rigid-ion Morse (force field) run on cubic perovskite calcium stannate finished: average volume per atom = 13 A^3/atom; vs measured: volume = 10.97 Å³/atom (diffraction)
DFT-PBE run on orthorhombic Ta2O5 (tantalum pentoxide) (Cmmm, no. 65), ε_[010] = -1%, uniaxial finished: computed energy gap = 2.1 eV; vs measured: unstrained Ta2O5 (phase not stated): band gap = 3.85 eV (crystalline)
SevenNet-0 (machine-learned potential) run on GaSb (gallium antimonide), (001)-plane biaxial strain: +2% finished: average volume per atom = 31 A^3/atom
DFT (LDA) run on gamma-germanium nitride finished: formation energy per atom = -0.3 eV atom⁻¹; vs measured: Ge3N4 (phase not stated): formation enthalpy = -68.2 kJ/mol (298 K)
PBE+D3(BJ) run on SnPtS2Se2 (P2/m) finished: bulk modulus = 43 GPa
DFT-PBE run on Cu3Au-type Rh3Hf finished: bulk modulus = 218 GPa
DFT-PBE run on monoclinic HfO2 (hafnium oxide) (C2/m, no. 12) finished: formation energy per atom = -3.6 eV atom⁻¹; vs measured: HfO2 (monoclinic, P21/c): formation enthalpy = -1144.7 kJ/mol (298 K)
DFT-PBEsol run on orthorhombic Ni5Co3B4 (Amm2, no. 38), (001)-plane biaxial strain: -1% finished: net magnetization = 0.1 μB/atom